Crystal	Symmetry	observed	Method	Calculated VBM–CBM gap [eV]
KO3Cl phase II	-	KO3Cl (P21/m): band gap = 8.0 eV (reflection and photoemission yield spectra)	HSE06@PBE	6.67
CuAlCr4S8	F-43m, No. 216	-	HSE06 hybrid DFT	1.55